How well do first-principles methods describe Ho(SO4)(OH) (P21/c)?

Volume. Calculations give 10.87 Å³/atom with DFT-r2SCAN. In the lab it is 10.91 Å³/atom (100 K, diffraction).